DFT results

W4MoN5 in Amm2 (+1% uniaxial strain along [010]) was studied in CHGNet 0.3.0 (machine-learned potential), where its volume equals 10.4 Å³ per atom.
SnGeSi2O8 in Pmmm was studied in revPBE+D3(BJ), where its volume equals 9.4 Å³ per atom.
RuMoCN in P-6m2 (at 2 GPa) was studied in MACE-MPA-0 (machine-learned potential), where its volume equals 9.9 Å³ per atom.
In the lab, AgBiSe2 (R-3m) shows a volume of 24.77 Å³/atom (diffraction). rhombohedral AgBiSe$_2$ in R-3m was studied in r2SCAN meta-GGA, where its volume equals 24.8 Å³ per atom.
Within DFT (PBE), Al$_2$PAs in P-4m2 is found to have a volume of 22.2 Å³ per atom.
NaCl-type HfC was studied in r2SCAN meta-GGA, where its volume equals 12.4 Å³ per atom.
Within PET-OMat-S (machine-learned potential), Na$_2$NF in P-6m2 (at p = 5 GPa) is found to have a volume of 13.3 Å³ per atom.
Within MACE-MPA-0 (machine-learned potential), In$_2$GaAs$_3$ in Imm2 is found to have a volume of 27.7 Å³ per atom.
Within PET-MAD-S 1.6+D3(BJ) (machine-learned potential), ScSbI6 in R3 is found to have a volume of 39.4 Å³ per atom.
Within DFT (PBEsol), TiTaNbN$_3$ in C2/m is found to have a volume of 10.1 Å³ per atom.
Within r2SCAN meta-GGA, TaMo3N4 in R-3m (at 3 GPa) is found to have a volume of 10.2 Å³ per atom.
EuCo$_2$Si$_2$ in I4/mmm (biaxially strained by -1% in the (001) plane) was studied in MACE-MPA-0 (machine-learned potential), where its volume equals 15.5 Å³ per atom.
Hf$_2$GeSiO$_8$ in I-4m2 was studied in DFT (PBE), where its volume equals 11.5 Å³ per atom.
Within Stillinger-Weber (force field), Hg2ZnS2Se in P3m1 (-2% uniaxial strain along [1-100]) is found to have a volume of 24.1 Å³ per atom.
When unstrained CoSi2 (Fm-3m) is measured, the volume is 12.87 Å³/atom (diffraction). Within GFN1-xTB (tight binding), fluorite-type CoSi$_2$ (biaxially strained by -1.2% in the (001) plane) is found to have a volume of 13.6 Å³ per atom.
Ge$_2$BiSbTe$_5$ in R3m (biaxially strained by +1.6% in the (0001) plane) was studied in DFT-LDA, where its volume equals 30.3 Å³ per atom.
Experiment gives unstrained HgS (F-43m) a volume of 25.05 Å³/atom (diffraction). HgS in P6$_3$mc (biaxially strained by -1% in the (10-10) plane) was studied in Stillinger-Weber (force field), where its volume equals 24.9 Å³ per atom.
Within PET-MAD-S 1.6 (machine-learned potential), Cu2V3S6Te in P-62m is found to have a volume of 16.8 Å³ per atom.
LiAgCl$_2$ in Pmn2$_1$ was studied in r2SCAN meta-GGA, where its volume equals 23.2 Å³ per atom.
RhCu in Pm-3m (at p = 12 GPa) was studied in DFT-LDA, where its volume equals 11.7 Å³ per atom.
Experiment gives ZnCl2 (P21/c) a volume of 25.33 Å³/atom (diffraction). Within DFT (PBEsol), alpha-ZnCl$_2$ is found to have a volume of 25.5 Å³ per atom.
BaSrHfSnO$_6$ in Pmmm was studied in PET-OMAD-S (machine-learned potential), where its volume equals 13.9 Å³ per atom.
Cs2PtI3F3 in Fmm2 was studied in DFT (PBEsol), where its volume equals 32.5 Å³ per atom.
SnGeBi$_4$Te$_8$ in C2/m (biaxially strained by -2.25% in the (001) plane) was studied in DFT (PBE), where its volume equals 32.1 Å³ per atom.
Experiment gives InS (Pnnm) a volume of 23.29 Å³/atom (diffraction). InS in R3m was studied in DFT-LDA, where its volume equals 25.0 Å³ per atom.
Within GFN1-xTB (tight binding), Ti2VMoN4 in Cm (+3.6% biaxial strain in the (010) plane) is found to have a volume of 8.9 Å³ per atom.
CdHgSe2 in P-4m2 was studied in PBE+D3, where its volume equals 29.2 Å³ per atom.
Within PW91, GeSi$_2$O$_6$ in C2 (under uniaxial strain of -2.4% in the [001] direction) is found to have a volume of 12.8 Å³ per atom.
WTiS3Se in P3m1 was studied in GFN1-xTB (tight binding) (remark: doubtful: it relaxed to a cell whose proportions differ from the given one's by over 8%), where its volume equals 17.1 Å³ per atom.
ZrCd2 in I4/mmm (-1.5% biaxial strain in the (001) plane) was studied in DFT (PBE), where its volume equals 21.6 Å³ per atom.
Within DFT (PBE), FeNi$_2$ in Cmmm is found to have a volume of 11.2 Å³ per atom.
Experimentally, unstrained Si3N4 (P31c) has a volume of 10.49 Å³/atom (diffraction). α-Si$_3$N$_4$ in P31c (under uniaxial strain of -2.4% in the [0001] direction) was studied in DFT (PBE), where its volume equals 10.5 Å³ per atom.